DFT results

- CuInSe₂ (space group P6₃/mmc): SevenNet-0 (machine-learned potential) volume per atom 27.2 Å3/atom; vs measured: CuInSe2 (I-42d): volume 24.24 Å³/atom (diffraction)
- rhombohedral GeTe, +2.4% axial strain in the [0001] direction: PBEsol volume per atom 26.6 Å3/atom; vs measured: unstrained GeTe (Fm-3m): volume 27.27 Å³/atom (diffraction)
- ordered Sc₀.₇₅Al₀.₂₅N (space group C2/m), under biaxial strain of -2.4% in the (001) plane: r2SCAN volume per atom 10.3 Å3/atom
- TaGe (space group P63/mmc): PET-OMAD-S (machine-learned potential) volume per atom 21.3 Å3/atom
- Pb₂SnS₂Se (space group P3m1): PBE volume per atom 27.3 Å3/atom
- 2H graphite (C), under biaxial strain of +1% in the (0001) plane: LDA volume per atom 8.7 Å3/atom; vs measured: unstrained C (P63/mmc): volume 8.82 Å³/atom (diffraction)
- InTe (space group R3m): r²SCAN+D3(BJ) volume per atom 36.0 Å3/atom; vs measured: InTe (Fm-3m): volume 29.22 Å³/atom (diffraction)
- ordered Ga₀.₅Al₀.₅BN₂ (space group P3m1): MACE-MPA-0 (machine-learned potential) volume per atom 8.4 Å3/atom
- WTiO₄ (space group Cmmm), under biaxial strain of +2% in the (010) plane: PBE volume per atom 11.4 Å3/atom
- Ba₃Zr₂Te₇ (space group I4/mmm): r²SCAN+D3(BJ)-ATM volume per atom 37.3 Å3/atom
- InB5N6 (space group Cm): rev-vdW-DF2 volume per atom 8.9 Å3/atom
- LaAl₂BiO₆ (space group R32): PBE volume per atom 11.1 Å3/atom
- Sr₂SnTiO₆ (space group Pmm2): PBEsol volume per atom 12.6 Å3/atom
- Cs₃Mn₂F₉ (space group P6₃/mmc): PBE+U volume per atom 19.9 Å3/atom
- NiAs-type AuSn: PBE volume per atom 23.8 Å3/atom; vs measured: volume 22.35 Å³/atom (diffraction)
- AlB₃N₂As₂ (space group Cm): r2SCAN volume per atom 11.0 Å3/atom
- MgTa2O6 (space group P-421m): SevenNet-0 (machine-learned potential) volume per atom 11.9 Å3/atom; vs measured: MgTa2O6 (P42/mnm): volume 11.38 Å³/atom (diffraction)
- LaB₆ (space group Pm3̄m), P = 8 GPa: r2SCAN volume per atom 9.8 Å3/atom; vs measured: LaB6 (Pm-3m) at ambient pressure: volume 10.26 Å³/atom (diffraction)
- WZ InAs, P = 3 GPa: PET-MAD-S 1.6 (machine-learned potential) volume per atom 27.1 Å3/atom; vs measured: InAs (F-43m) at ambient pressure: volume 27.79 Å³/atom (diffraction)
- Mg₂Si (space group Fm3̄m): PBEsol volume per atom 21.0 Å3/atom; vs measured: volume 21.22 Å³/atom (diffraction)
- LuBiSc₂O₆ (space group R32): MACE-MPA-0 (machine-learned potential) volume per atom 13.0 Å3/atom
- pyrite-type MgTe₂ (space group Pa3̄): PET-OMat-S+D3(BJ) (machine-learned potential) volume per atom 28.4 Å3/atom; vs measured: volume 28.89 Å³/atom (diffraction)
- In₂TeO (space group Ima2): r2SCAN volume per atom 30.1 Å3/atom
- Pb₆O (space group P3̄1c), under biaxial strain of -3% in the (0001) plane: MACE-MPA-0 (machine-learned potential) volume per atom 27.2 Å3/atom
- ordered In₀.₇₅Al₀.₂₅P (space group P3m1): PBEsol volume per atom 24.0 Å3/atom
- GaAl₂Sb₂As (space group Cm): SevenNet-l3i5 (machine-learned potential) volume per atom 28.0 Å3/atom
- Sr₂TiNbO₆ (space group P4/mmm), under biaxial strain of +1.5% in the (001) plane: PBEsol volume per atom 12.7 Å3/atom
- tetragonal rutile SnO₂: CHGNet 0.3.0 (machine-learned potential) volume per atom 12.6 Å3/atom; vs measured: volume 11.91 Å³/atom (diffraction)
- TlAlSb₂ (space group P4̄m2): PET-OMAD-S (machine-learned potential) volume per atom 32.6 Å3/atom
- BaCaTi2O6 (space group P4mm): SevenNet-l3i5 (machine-learned potential) volume per atom 12.8 Å3/atom
- ordered Hf₀.₅Ti₀.₅O₂ (space group I4̄m2), P = 5 GPa: PBEsol volume per atom 12.2 Å3/atom
- YScV₂O₆ (space group P3̄m1), ferromagnetic order: PBE volume per atom 12.0 Å3/atom